Crystal & Symmetry & observed & Theory & Result \\
\hline
Na2Cu2PoO6 & C2/m, #12 & - & r²SCAN shifted to the HSE06 gap & refractive index at 589 nm (at 9° from c) 1.92; refractive index at 589 nm (nearly perpendicular to the bc plane) 2.11; refractive index at 589 nm (along b) 2.46 \\
Fr2Ag2HfSe4 & C222, #21 & - & r²SCAN+rVV10 shifted to the HSE06 gap & refractive index at 589 nm (along a) 2.44; refractive index at 589 nm (along b) 2.38; refractive index at 589 nm (along c) 2.43 \\
C14H12Fe2N2O6 & P2_1/c, #14 & - & r²SCAN+rVV10 shifted to the HSE06 gap & refractive index at 589 nm (along c) 1.86; refractive index at 589 nm (along b) 1.87; refractive index at 589 nm (perpendicular to the bc plane) 1.99 \\
RbZn4As3 & P4/mmm, #123 & - & r²SCAN shifted to the HSE06 gap & refractive index at 589 nm (across c) 3.81; refractive index at 589 nm (along c) 3.64 \\
GdPuCl6 & C2, #5 & - & r²SCAN+rVV10 shifted to the HSE06 gap & refractive index at 589 nm (nearly perpendicular to the ab plane) 1.68; refractive index at 589 nm (at 5° from a) 1.73; refractive index at 589 nm (along b) 1.74 \\
SrMn(SeO3)2 & P2_1/c, #14 & - & r²SCAN+U shifted to the HSE06 gap & refractive index at 589 nm (along b) 1.81; refractive index at 589 nm (at 51° from c) 1.81; refractive index at 589 nm (at 30° from a) 1.83 \\
Na4PbF6 & Cmcm, #63 & - & r²SCAN shifted to the HSE06 gap & refractive index at 589 nm (along a) 1.57; refractive index at 589 nm (along b) 1.54; refractive index at 589 nm (along c) 1.54 \\
CsLiYCl5 & C2/c, #15 & - & r²SCAN+rVV10 shifted to the HSE06 gap & refractive index at 589 nm (at 17° from c) 1.65; refractive index at 589 nm (at 37° from a) 1.67; refractive index at 589 nm (along b) 1.67 \\
TlPrMo2O8 & P4/nnc & - & r²SCAN shifted to the HSE06 gap & refractive index at 589 nm (across c) 2.13; refractive index at 589 nm (along c) 2.17 \\
Rb4Y3PuO8 & R-3m, #166 & - & r²SCAN shifted to the HSE06 gap & refractive index at 589 nm (across c) 1.99; refractive index at 589 nm (along c) 1.91 \\
C18H28CoN14O2S2 & P-1, #2 & - & r²SCAN+rVV10 shifted to the HSE06 gap & refractive index at 589 nm (at 42° from c) 1.59; refractive index at 589 nm (at 53° from a) 1.64; refractive index at 589 nm (at 22° from b) 1.78 \\
C12H18Au2CuN6 & P2_1, #4 & - & r²SCAN+rVV10 shifted to the HSE06 gap & refractive index at 589 nm (nearly perpendicular to the ab plane) 1.72; refractive index at 589 nm (along b) 1.79; refractive index at 589 nm (at 3° from a) 1.85 \\
C18H13BrN2O & P-1, #2 & - & r²SCAN+rVV10 shifted to the HSE06 gap & refractive index at 589 nm (at 53° from b) 1.71; refractive index at 589 nm (at 33° from c) 1.99; refractive index at 589 nm (at 36° from a) 2.10 \\
RbAgRe2O8 & C2/m, #12 & - & r²SCAN shifted to the HSE06 gap & refractive index at 589 nm (nearly perpendicular to the ab plane) 1.89; refractive index at 589 nm (at 5° from a) 1.97; refractive index at 589 nm (along b) 1.97 \\
CeMn2UO8 & I-4, #82 & - & r²SCAN+U shifted to the HSE06 gap & refractive index at 589 nm (across c) 3.28; refractive index at 589 nm (along c) 2.75 \\
Na3Ca2PuO6 & C2/m, #12 & - & r²SCAN shifted to the HSE06 gap & refractive index at 589 nm (perpendicular to the ab plane) 1.81; refractive index at 589 nm (along b) 1.88; refractive index at 589 nm (at 3° from a) 1.89 \\
Cm2SiO4(CO3) & P-1 & - & r²SCAN shifted to the HSE06 gap & refractive index at 589 nm (at 15° from c) 1.81; refractive index at 589 nm (at 26° from b) 1.88; refractive index at 589 nm (at 39° from a) 1.89 \\
orthorhombic Ca2Si & Pnma & Ca2Si (Pnma): refractive index 3.53 (film, transmission and reflection spectra) & r²SCAN shifted to the HSE06 gap & refractive index at 589 nm (along a) 4.10; refractive index at 589 nm (along b) 4.38; refractive index at 589 nm (along c) 5.18 \\
CsBaAsSe4 & P2_1/m, #11 & - & r²SCAN+rVV10 shifted to the HSE06 gap & refractive index at 589 nm (at 50° from c) 2.37; refractive index at 589 nm (at 30° from a) 2.49; refractive index at 589 nm (along b) 2.75 \\
RbTiVS4 & Cm, #8 & - & r²SCAN shifted to the HSE06 gap & refractive index at 589 nm (at 3° from c) 2.46; refractive index at 589 nm (along b) 1.95; refractive index at 589 nm (nearly perpendicular to the bc plane) 2.51 \\
Gd2USe5 & Pnma, #62 & - & r²SCAN shifted to the HSE06 gap & refractive index at 589 nm (along a) 3.10; refractive index at 589 nm (along b) 3.40; refractive index at 589 nm (along c) 3.16 \\
RbKAgSb & P21/m & - & r²SCAN+rVV10 shifted to the HSE06 gap & refractive index at 589 nm (at 36° from a) 2.77; refractive index at 589 nm (at 50° from c) 3.56; refractive index at 589 nm (along b) 3.61 \\
Fr2LiAlAs2 & Ibam, #72 & - & r²SCAN+rVV10 shifted to the HSE06 gap & refractive index at 589 nm (along a) 3.20; refractive index at 589 nm (along b) 3.04; refractive index at 589 nm (along c) 3.29 \\
K2BaSn2S4 & C2/m, #12 & - & r²SCAN+rVV10 shifted to the HSE06 gap & refractive index at 589 nm (at 29° from a) 2.28; refractive index at 589 nm (at 57° from c) 2.49; refractive index at 589 nm (along b) 4.78 \\